PtCs2C2 (P-3m1), (10-10) biaxial strain, ε_∥ = -2.25%, ε_⊥ = 0 by GGA-PBE → mean electron effective mass 0.29 electron masses
Ni3Pt (R-3m), without spin polarization by GGA-PBE (remark: doubtful) → density of states within about 0.4 eV of the Fermi level 1.983 states/eV per atom
In2AgNiPd (P3m1), under biaxial strain of +0.75% in the (0001) plane by MACE-MPA-0 (machine-learned potential) → volume 19.0 Å³ per atom
VNa3As2Cl2 (Fmm2), at 2 GPa by SCAN → calculated band gap 0.60 eV
ordered In0.5Ga0.5S, two-dimensional structure by GGA-PBE → mean in-plane Young's modulus of the sheet 63.13 N/m
fluorite-type nickel disilicide, under biaxial strain of -0.8% in the (110) plane by DFT-LDA → density 5.022 g/cm³, mean distance to the nearest neighbour 2.304 Å, shortest distance from Si to its first shell of neighbours 2.304 Å, longest distance from Si to its first shell of neighbours 2.317 Å [measured: unstrained NiSi2 (Fm-3m): density 4.83 g/cm³]
ordered In0.5Ga0.5N (Pmc2_1) by PET-MAD-S 1.6 (machine-learned potential) (remark: without LO-TO splitting) → highest zone-center phonon frequency 659 cm⁻¹
RhCr2Ti5 (I4/mcm) by GGA-PBE → lattice constant a 9.731 Å, lattice constant c 5.226 Å
CdS (cadmium(II) sulfide) (P6_3mc) by HSE06@PBE → calculated band gap 2.05 eV [measured: CdS (zincblende, F-43m): band gap 2.4 eV (300 K, direct)]
magnesium aluminum oxide spinel by GGA-PBE → formation energy -2.98 eV per atom [measured: formation enthalpy -2299.3 kJ/mol (spinel, 298 K)]
GaB3N3P (Pmm2), at 4 GPa by rev-vdW-DF2 → longest distance from P to its first shell of neighbours 1.878 Å, change in volume -9.118 %
Cr3Mo4TiN8 (P3m1), at 4 GPa by GGA-PBEsol → volume 9.0 Å³ per atom
MnCoPd (P3m1) by r²SCAN → net magnetic moment 2.07 μB per atom
ordered Mg0.25Zn0.75S (P3m1) by GGA-PBEsol → lattice constant a 3.833 Å, lattice constant c 12.59 Å, density 3.614 g/cm³, mean distance to the nearest neighbour 2.333 Å
Ni2CuAl3 (P4mm) by MACE-MPA-0 (machine-learned potential) → bulk modulus 142 GPa
Al2Ga2Ca (C2/m) by SevenNet-l3i5 (machine-learned potential) → lowest optical phonon at the zone centre (negative if imaginary) 46.21 cm⁻¹
B2 CoAl (Pm-3m) by DFT-LDA → density of states within about 0.2 eV of the Fermi level 0.401 states/eV per atom, mean Fermi velocity 3.387 10⁵ m/s, shear modulus (Hill average) 123.3 GPa, Young's modulus (Hill average) 309.2 GPa, elastic constant C11 322.5 GPa, elastic constant C12 153.2 GPa [measured: Young's modulus 294 GPa (B2)]
WMoS2Se2 (P3m1), +2% uniaxial strain along [11-20] by DFT-LDA → volume 18.5 Å³ per atom
PbSnO3 (lead metastannate) (P4mm) by DFT-LDA → hole mass (harmonic mean over directions) 0.877 m_e
layered perovskite Sr2MoO4 (I4/mmm), +2.4% uniaxial strain along [110], other dimensions held by PET-MAD-S 1.6 (machine-learned potential) → energy relative to the unstrained cell 4.865 meV/atom, uniaxial stress, positive in tension 4.441 GPa
K2NaAlF6 (dipotassium sodium aluminum hexafluoride) (Fm-3m), under biaxial strain of +2% in the (111) plane by GGA-PBE (remark: doubtful) → hole mass (harmonic mean over directions) 4.263 m_e
GeSi2O6 (C2), +3% uniaxial deformation along [100] by r²SCAN → lowest optical phonon at the zone centre (negative if imaginary) 118.8 cm⁻¹
Ca4SbNbS8 (C2/m) by r²SCAN (remark: doubtful: the average over energy may be far from the value at the Fermi level itself, and can even change the other way) → density of states within about 0.4 eV of the Fermi level 0.182 states/eV per atom
InSeBr (indium selenobromide) (Pnma) by PBE+D3(BJ) → density 4.874 g/cm³, mean distance to the nearest neighbour 2.698 Å, lattice constant a 9.911 Å, lattice constant b 3.841 Å, lattice constant c 9.797 Å, mean distance from the In site to its 5 nearest neighbours 2.711 Å [measured: InSeBr (CdCl2 type, R-3m): density 5.11 g/cm³ (experimental density, not X-ray)]
thortveitite-type indium digermanate (C2/m), +1.6% uniaxial deformation along [100] by GGA-PBE → volume 13.5 Å³ per atom [measured: unstrained In2Ge2O7 (C2/m): volume 12.73 Å³/atom (300 K, diffraction)]
In3Ga2Al2As7 (R3m), -1% biaxial strain in the (0001) plane by GGA-PBEsol → lattice constant a 4.095 Å, lattice constant c 71.43 Å, density 5.101 g/cm³, mean distance to the nearest neighbour 2.491 Å, shortest distance from Ga to its first shell of neighbours 2.444 Å, longest distance from Ga to its first shell of neighbours 2.492 Å
NiClI, two-dimensional structure, biaxial in-plane strain ε = +0.5% by HSE03 → calculated band gap 1.88 eV
Be2Ru (P63/mmc) by GGA-PBEsol → volume 9.4 Å³ per atom
scheelite-type hafnium germanate, +6.75% [100]/[001] shear strain by HSE06@PBE → calculated band gap 6.20 eV
rock salt vanadium monocarbide (Fm-3m), (001) biaxial strain, ε_∥ = +1.6%, ε_⊥ = 0 by PET-MAD-S 1.6 (machine-learned potential) → lowest optical phonon at the zone centre (negative if imaginary) 451.6 cm⁻¹
V3CoLiO8 (C2/m) by PBE+U → formation energy -2.16 eV per atom
cubic perovskite TaSrO3 (Pm-3m) by GGA-PBE → volume 13.3 Å³ per atom